According to WC, the (001) surface of rock-salt ScSb in Fm-3m (14.7 Å film) has a density of states within about 0.2 eV of the Fermi level of 0.181 states/eV per atom.
According to PBEsol, a (110)-oriented surface of AgCuNiSn intermetallic in No. 216 (8.9 Å thick) has a density of states within about 0.2 eV of the Fermi level of 0.458 states/eV per atom.
At the r2SCAN level, the (110) surface of RuNiCu in I4mm (3.7 Å film) shows a density of states within about 0.2 eV of the Fermi level of 1.407 states/eV per atom.
At the r2SCAN level, the (100) surface of Mn2AlAs in P21 (9.4 Å film) shows a density of states within about 0.2 eV of the Fermi level of 0.538 states/eV per atom, a spin polarisation near the Fermi level of -36.84 % and a largest spin moment on one atom of 3.442 μB.
At the PBE level, the η2-CuAl (100) surface (10.9 Å thick) (remark: doubtful) shows a density of states within about 0.2 eV of the Fermi level of 0.374 states/eV per atom.
At the r2SCAN+rVV10 level, a sheet of alpha-TiBr3 (2 monolayers) shows a density of states within about 0.2 eV of the Fermi level of 0.732 states/eV per atom, a spin polarisation near the Fermi level of 100 % and a largest spin moment on one atom of 0.892 μB.
Experiment gives CaCo2P2 (I4/mmm) an ordered moment of 0.32 μB (collapsed tetragonal, powder, for Co, neutron diffraction). At the PBEsol level, CaCo2P2 in I4/mmm shows a density of states within about 0.2 eV of the Fermi level of 0.572 states/eV per atom, a spin polarisation near the Fermi level of 27.52 % and a largest spin moment on one atom of 0.516 μB.
At the PBEsol level, the ordered Sn0.5Si0.5 (100) surface in No. 51 (8.6 Å slab, dangling bonds saturated with H) shows a density of states within about 0.2 eV of the Fermi level of 0.045 states/eV per atom.
According to PBE, B19 WIr in Pmma has a density of states within about 0.2 eV of the Fermi level of 0.627 states/eV per atom and a mean Fermi velocity of 5.373 10⁵ m/s.
According to PBEsol, the Ni6SiSe2 (100) surface in No. 107 (7.1 Å thick) has a density of states within about 0.2 eV of the Fermi level of 0.875 states/eV per atom.
At the PBE level, ordered Zr0.5Ti0.5Ge0.5Si1.5 in No. 5 shows a density of states within about 0.2 eV of the Fermi level of 0.353 states/eV per atom.
According to r2SCAN, a (100)-oriented surface of niobium tungsten oxide NbWO4 in No. 65 (7.0 Å thick) has a density of states within about 0.2 eV of the Fermi level of 0.698 states/eV per atom.
At the PBEsol level, the (110) surface of Co in Fm-3m (6.2 Å film) shows a density of states within about 0.2 eV of the Fermi level of 1.244 states/eV per atom, a spin polarisation near the Fermi level of -74.88 % and a largest spin moment on one atom of 1.879 μB.
At the PBEsol level, a (010)-oriented surface of TiNbMo2 intermetallic in No. 44 (8.8 Å thick) shows a density of states within about 0.2 eV of the Fermi level of 1.093 states/eV per atom.
According to PBE+D3(BJ), a sheet of alpha-AgF2 (1-layer) has a density of states within about 0.2 eV of the Fermi level of 0.870 states/eV per atom.
According to PBE, the Mn2SbBi (11-20) surface in No. 187 (8.4 Å thick) has a density of states within about 0.2 eV of the Fermi level of 0.572 states/eV per atom, a spin polarisation near the Fermi level of -8.55 % and a largest spin moment on one atom of 3.662 μB.
At the LDA level, a sheet of bismuth vanadium carbide BiVC2 in No. 156 (1-layer) shows a density of states within about 0.2 eV of the Fermi level of 0.506 states/eV per atom.
At the PBEsol level, NiMg intermetallic in No. 221 shows a density of states within about 0.2 eV of the Fermi level of 0.584 states/eV per atom and a mean Fermi velocity of 4.126 10⁵ m/s.
At the PBEsol level, a (0001)-oriented surface of Pt2Sn3 intermetallic in No. 194 (6.5 Å thick) (remark: doubtful) shows a density of states within about 0.2 eV of the Fermi level of 0.446 states/eV per atom.
At the LDA level, a (11-20)-oriented surface of titanium sulfide TiS in No. 187 (6.4 Å thick) shows a density of states within about 0.2 eV of the Fermi level of 0.958 states/eV per atom.
At the LDA level, a sheet of 3R-NbS2 in No. 160 (5 monolayers) shows a density of states within about 0.2 eV of the Fermi level of 0.857 states/eV per atom.
According to LDA (VWN), the (010) surface of TiVSi4 in P21/m (7.1 Å film) has a density of states within about 0.2 eV of the Fermi level of 0.555 states/eV per atom.
According to r2SCAN, a (010)-oriented surface of palladium selenide PdSe2 in No. 205 (12.5 Å thick) (remark: doubtful) has a density of states within about 0.2 eV of the Fermi level of 0.454 states/eV per atom.
At the PBEsol level, the δ′-Ti2N (110) surface in No. 141 (7.3 Å thick) shows a density of states within about 0.2 eV of the Fermi level of 0.893 states/eV per atom.